crystal & space group & system & experiment & theory & remark & result \\
\hline
2H-WSe2 & P63/mmc & - & smallest direct gap = 1.69 eV (0 K, reflectance of the A exciton) & PBE0@PBE & - & computed E$_{g}$ (direct) 2.854 eV \\
Sc2In3AlN6 & Amm2 & - & - & PET-MAD-S 1.6 (machine-learned potential) & - & volume per atom 11.5 Å^3/atom \\
InBPAs & P3m1 & - & - & PET-MAD-S 1.6 (machine-learned potential) & - & bulk elastic modulus 83 GPa \\
SnSi$_{5}$ & P3m1, no. 156 & - & - & PBE & - & Voigt–Reuss–Hill shear modulus 52.03 GPa; VRH Young's modulus 126.5 GPa; C$_{11}$ 148.8 GPa; C$_{12}$ 39.21 GPa; C$_{13}$ 32.27 GPa; C$_{33}$ 163.2 GPa \\
SbAlP$_{2}$ & P$\bar{4}$m2, no. 115 & - & - & PBE & - & volume per atom 25.3 Å^3/atom \\
TaMoSTe3 & P3m1 & +1.5% shear strain between [1-100] and [0001] & - & rev-vdW-DF2 & - & D(E) averaged from about 0.2 eV below to about 0.2 eV above E$_{F}$ 0.616 states/eV per atom; energy difference ΔE with respect to the unstrained lattice 0.166 meV per atom; shear stress component 0.156 GPa \\
GaBi & P63/mmc & - & - & WC & - & D(E) averaged from about 0.2 eV below to about 0.2 eV above E$_{F}$ 0.600 states/eV per atom \\
ilmenite-type manganese metagermanate & - & - & ordered moment = 4.6 μB (for Mn, at 4.2 K, by neutron diffraction, on a powder) & WC & - & largest local spin magnetic moment μ$_{spin}$ 4.289 μB \\
gallium(III) nitride & P6$_{3}$/mmc, no. 194 & at 10 gigapascals & GaN (hexagonal (C6v)) at ambient pressure: band gap = 3.5 eV (single crystal, direct) & HSE06@PBE & - & computed bandgap 3.08 eV \\
SnTiBa$_{2}$O$_{6}$ & P4/mmm, no. 123 & - & - & PBE & - & enthalpy of formation -2.56 eV/atom \\
Ni$_{3}$CoSi$_{8}$ & Pm$\bar{3}$m, no. 221 & -0.5% (001) biaxial strain & - & PBE & - & D$_{calc}$ 4.850 g/cm3; average nearest-neighbour interatomic distance 2.326 Å; shortest center-to-vertex distance in the Si coordination polyhedron 2.320 Å; longest Si bond length in the first coordination shell 2.344 Å; (001) out-of-plane strain 0.550 % \\
TiCrCN & R3m, no. 160 & using the VTiCN cell parameters & - & AM05 & - & net magnetic moment μ 0.33 μ_B/atom \\
Nb3P & I-42m & on the lattice of Mo3P & - & PBE & - & D(E) averaged from about 0.4 eV below to about 0.4 eV above E$_{F}$ 0.761 states/eV per atom \\
ordered CuIn$_{0.5}$Ga$_{0.5}$O$_{2}$ & P$\bar{3}$m1, no. 164 & uniaxial [1$\bar{1}$00] strain of -2.4% & - & PBEsol & - & electron effective mass m* 0.47 m₀ \\
CsCl-type RuNb & - & - & - & LDA & - & D(E) averaged from about 0.2 eV below to about 0.2 eV above E$_{F}$ 1.458 states/eV per atom; average v$_{F}$ 3.345 10⁵ m/s \\
RhCoAs & P$\bar{6}$2m, no. 189 & at 2 gigapascals & - & PBEsol & - & volume change -0.954 % \\
2H-gold & - & under +1.8% shear between [1$\bar{1}$00] and [0001] & - & r²SCAN & without LO-TO splitting & highest Γ-point phonon frequency 134 cm-1 \\
ordered Cd$_{0.75}$Zn$_{0.25}$S & Cm, no. 8 & uniaxial [100] strain of +1.2% & - & SCAN & - & computed E$_{g}$ (direct) 1.596 eV \\
nickel monoaluminide & P$\bar{6}$m2, no. 187 & - & - & PBEsol & - & D(E) averaged from about 0.2 eV below to about 0.2 eV above E$_{F}$ 0.376 states/eV per atom; average v$_{F}$ 6.291 10⁵ m/s \\
AgAl & R-3m & +0.8% uniaxial strain along [0001] & - & SevenNet-0 (machine-learned potential) & - & volume per atom 17.0 Å^3/atom \\
Ti$_{2}$CS$_{2}$ & I4/mmm, no. 139 & -1% (001) biaxial strain & - & optB88-vdW & doubtful & D(E) averaged from about 0.2 eV below to about 0.2 eV above E$_{F}$ 0.223 states/eV per atom \\
CrCd$_{2}$O$_{4}$ & I4/mmm, no. 139 & at 15 gigapascals & - & r²SCAN & - & D(E) averaged from about 0.2 eV below to about 0.2 eV above E$_{F}$ 0.287 states/eV per atom; spin polarization near E$_{F}$ 99.96 %; largest local spin magnetic moment μ$_{spin}$ 1.953 μB \\
ordered In$_{0.5}$Ga$_{0.25}$Al$_{0.25}$N & I$\bar{4}$, no. 82 & +3% (001) biaxial strain & - & PBEsol & doubtful & total (electronic + ionic) dielectric constant 12.6 \\
willemite-II silicon nitride & - & uniaxial [001] strain of +1.6% & Si3N4 (amorphous): electron mass = 0.5 m_e (film, approximate value) & GFN1-xTB (tight binding) & - & electron effective mass m* 0.76 m₀ \\
Hg$_{3}$S$_{2}$Te & C2, no. 5 & P1 ordering, 13% unlike pairs & - & PBEsol+D3(BJ) & doubtful: it includes the strain energy of another functional's geometry & energy relative to the C2 ordering with 27% unlike pairs 0.006 meV per atom \\
InGaAl2P4 & P-42m & -1.2% uniaxial strain along [001] & - & PBE & - & energy difference ΔE with respect to the unstrained lattice 0.766 meV per atom; σ (uniaxial, tension positive) -0.887 GPa \\
Cd$_{3}$Cu$_{3}$P$_{4}$ & P$\bar{4}$3m, no. 215 & - & - & PET-OMAD-S (machine-learned potential) & - & Voigt–Reuss–Hill shear modulus 7.67 GPa; VRH Young's modulus 22.35 GPa; C$_{11}$ 106.5 GPa; C$_{12}$ 74.74 GPa; C$_{44}$ 4.49 GPa \\
2H-NbLiS$_{2}$ & - & - & - & PBE & without LO-TO splitting & highest Γ-point phonon frequency 444 cm-1 \\
In2Pb & Fd-3m & - & - & SCAN & - & computed bandgap 0.00 eV \\
Zn$_{3}$AsSb & Pm$\bar{3}$m, no. 221 & - & - & PBEsol & - & volume per atom 21.8 Å^3/atom \\
In2GaAlO6 & Cm & - & - & PBE & - & electron effective mass m* 0.23 m₀ \\
SnHfPb$_{2}$O$_{6}$ & Pmm2, no. 25 & - & - & PBE & doubtful & hole effective mass m$_{h}$* harmonically averaged over directions 0.849 m₀ \\